Simulation summary

Task: estimate the HSE06 result for ZrTiPd [P4/nmm, #129] (remark: without LO-TO splitting).
Answer: top zone-centre optical mode 300 cm^-1

Task: estimate the HSE06 result for Pb2SiGe2C [P3m1].
Answer: enthalpy of formation 0.7 eV atom⁻¹

Q: What does r2SCAN give for VPbO2 [R-3m, #166]?
A: The average DOS within approximately ±0.2 eV of the Fermi level is 0.555 states/eV per atom, the average Fermi velocity is 3.004 10⁵ m/s, the spin polarization P close to the Fermi level is 86.11 % and the maximum local spin moment is 1.607 μB.

Task: estimate the HSE06 result for Zr2PtH2 [I4/mmm].
Answer: average DOS within approximately ±0.2 eV of the Fermi level 0.595 states/eV per atom

Q: What does HSE06 give for Mg2Zn3Al [R-3m, #166] ((0001)-plane biaxial strain: -0.8%)?
A: The average DOS within approximately ±0.2 eV of the Fermi level is 0.257 states/eV per atom, the strain energy is 0.899 meV/atom and the mean biaxial stress (tension positive) is -1.001 GPa.

Q: What does HISS give for LaAuS2 [Pmma, #51]?
A: The lowest zone-centre optic mode frequency (negative when imaginary) is 31.12 cm^-1.

Task: estimate the r²SCAN+D3(BJ) result for TeAsCl [P63mc] (+1.2% uniaxial strain along [1-100]) (remark: without LO-TO splitting).
Answer: top zone-centre optical mode 261 cm^-1

Task: estimate the r2SCAN result for Ti6Ga2C [P4/mmm, #123].
Answer: enthalpy of formation -0.6 eV atom⁻¹

Q: What does PET-OMat-S (machine-learned potential) give for In4NAs2P [R3m, #160]?
A: The enthalpy of formation is 0.0 eV atom⁻¹.

Task: estimate the HISS+SOC result for VPd [P4/mmm, #123].
Answer: average DOS within approximately ±0.2 eV of the Fermi level 0.591 states/eV per atom, average Fermi velocity 5.769 10⁵ m/s, modulus of rigidity (Hill average) 81.64 GPa, Hill Young's modulus EH 215.2 GPa, c11 419.7 GPa and c12 41.36 GPa

Task: estimate the B3LYP result for ordered Sn0.5Si0.5HfO4 [C2/m, #12].
Answer: volume 11 Å³/atom

Q: What does r2SCAN give for La2InTe [Cmcm, #63]?
A: The lowest zone-centre optic mode frequency (negative when imaginary) is 35.92 cm^-1.

Q: What does PBEsol give for Rb3Ag3Sb2 [R-3m, #166]?
A: The average electron effective mass is 0.30 m_e.

Q: What does PET-OMat-S (machine-learned potential) give for ScNi [Pm-3m]?
A: The volume is 16 Å³/atom.
Experiment gives it a volume of 15.94 Å³/atom (diffraction).

Task: estimate the HSE06 result for ZnCN2 [I-42d].
Answer: calculated bandgap 4.9 eV
Measurements on it find a band gap of 4.32 eV (indirect gap).

Task: estimate the PBEsol result for Mg4Ga4P3N [I4mm, #107].
Answer: volume 18 Å³/atom

Q: What does HSE06+D3 give for H3SBr [R3m] (-1.5% uniaxial strain along [1-100]) (remark: without LO-TO splitting)?
A: The top zone-centre optical mode is 2252 cm^-1.

Task: estimate the PBEsol result for ordered K0.25Rb0.75SrAs [I4mm, #107].
Answer: bulk modulus K 19 GPa

Q: What does PBE0 give for ordered Sc0.875Al0.125N [P4/mmm, #123]?
A: The calculated bandgap is 1.6 eV.

Task: estimate the HSE06 result for tetragonal plumbous oxide (uniaxial [001] strain of +3%).
Answer: calculated bandgap 2.0 eV
When PbO (P4/nmm) is measured, the band gap is 1.94 eV (an indirect gap, at 300 K, by optical absorption, on a single crystal).

Task: estimate the PET-OMat-S (machine-learned potential) result for TaRuCo [P6_3/mmc, #194] (remark: without LO-TO splitting).
Answer: top zone-centre optical mode 244 cm^-1

Q: What does HSE12 give for LiAlSiSe4 [I-4, #82]?
A: The bulk modulus K is 30 GPa.

Task: estimate the HSE06 result for Cu3Sc3SiSe8 [P-4, #81] ((001)-plane biaxial strain: -3.6%).
Answer: volume 24 Å³/atom

Q: What does HSE06 give for HfSnO4 [Cmmm, #65] ((001)-plane biaxial strain: +1%)?
A: The calculated smallest valence-to-conduction band gap at the same k-point is 4.026 eV.